Calculated properties

Formula, Space group, System, Theory, Remark, Result, lab value
VWGe2Si2, "P4/mmm, tetragonal", "biaxial ε∥ = -2%, (001) plane", DFT (LDA), -, density of electronic states g(E) within roughly 0.2 eV on either side of the Fermi level 0.338 states/eV per atom, -
barium hydride iodide, "P4/nmm, tetragonal", -, DFT-r2SCAN, -, CBM effective mass 0.46 m_0, -
Be2Cd2SeTe3, "R3m, rhombohedral", -, DFT-PBE, -, crystal density 5.301 g cm⁻³; mean distance to the closest neighbouring atom 2.481 Å; unit-cell parameter a 4.249 Å; unit cell dimension c 42.35 Å; average of the 4 shortest interatomic distances from the Be site 2.502 Å, -
Fe9Ga2Si, "I4/mmm, tetragonal", -, vdW-DF-cx, doubtful: it includes the strain energy of another functional's geometry, heat of formation -0.19 eV/atom, -
Ta4NbHfC4, "C2/m, monoclinic", -, PET-OMat-S (machine-learned potential), -, G_VRH 131.0 GPa; Hill Young's modulus EH 332.2 GPa; νH 0.268; polycrystalline longitudinal sound velocity 5.607 km s⁻¹; shear sound speed (polycrystalline) 3.157 km s⁻¹; θD from the mean sound velocity 442.7 K, -
Cu4PbP10, "R3m, rhombohedral", -, HSEsol, -, calculated band-gap energy 0.93 eV, -
zinc-blende SiGe, -, -, PW91, -, calculated band-gap energy 0.72 eV, "Si0.5Ge0.5 (alloy, amorphous): optical gap 1.43 eV (film, hydrogenated a-Si,Ge:H, about 50 at.% Ge, magnetron sputtered, Tauc plot)"
In2Ga2SeTe3, "Fmm2, orthorhombic", "biaxially strained by +3% in the (100) plane, cell otherwise fixed", RPBE, -, calculated smallest direct gap 0.821 eV, -
IrRhCo2, "R-3m, rhombohedral", -, MACE-MPA-0 (machine-learned potential), -, lowest zone-center optical phonon frequency (negative if imaginary) 77.49 1/cm, -
Hf5Ni9Si4P3, "P-6, hexagonal", -, DFT-PBE, -, heat of formation -0.84 eV/atom, -
HfFe2, Fd-3m, spins alternating (001) planes, DFT-PBEsol, -, volume 13.1 Å³/atom, -
CdSn2O3, "P2_1/m, monoclinic", constrained to the PbSn2O3 lattice, DFT-PBE, -, density of electronic states g(E) within roughly 0.4 eV on either side of the Fermi level 0.089 states/eV per atom, -
4H-zinc sulphide, -, -, Stillinger-Weber (force field), without LO-TO splitting, ω_max(Γ) 474 1/cm, ZnS (F-43m): highest zone-centre phonon 277 cm⁻¹ (Raman scattering at room temperature)
Ba3ZrTi2O9, P4/mmm, -1.5% biaxial strain in the (100) plane, HSE03, -, calculated band-gap energy 3.01 eV, -
BaPb3, "R-3m, rhombohedral", "biaxial ε∥ = -2.25%, (0001) plane", DFT-r2SCAN, doubtful, strain energy per atom 7.762 meV/atom, -
KHg2, "Imma, orthorhombic", uniaxial [100] strain of +1.2%, PET-MAD-S 1.6 (machine-learned potential), -, strain energy per atom 0.268 meV/atom; uniaxial normal stress (compression negative) 0.229 GPa, -
SnGe4Se5, "I4/mmm, tetragonal", -, MACE-MPA-0 (machine-learned potential), -, heat of formation -0.25 eV/atom, -
RuPd2Pt3Si3, "Amm2, orthorhombic", -, PET-OMat-S (machine-learned potential), -, heat of formation -0.61 eV/atom, -
wurtzite indium(III) arsenide, "P6_3mc, hexagonal", "biaxial ε∥ = +1.2%, (11-20) plane", DFT (LDA), -, volume 27.9 Å³/atom, unstrained InAs (F-43m): volume 27.79 Å³/atom (diffraction)
BaPbZr2O6, Amm2, "-3% biaxial strain in the (100) plane, other dimensions held", GLLB-SC, doubtful, directionally averaged hole effective mass (harmonic mean) 1.088 m_0, -
CsTlF2, "P4/mmm, tetragonal", constrained to the CsKF2 lattice, DFT-PBEsol, without LO-TO splitting, ω_max(Γ) 201 1/cm, -
RuCoPd2Si8, "P4mm, tetragonal", "biaxial ε∥ = +3%, (001) plane", DFT-PBEsol, -, ε⊥ (normal to the (001) plane) -4.512 %, -
Cs2Pb2Br3I3, "Pmm2, orthorhombic", -, DFT-PBE, -, heat of formation -1.26 eV/atom, -
Ge11Sn, "Cm, monoclinic", -, DFT (LDA), doubtful: it includes the strain energy of another functional's geometry, heat of formation 0.02 eV/atom, -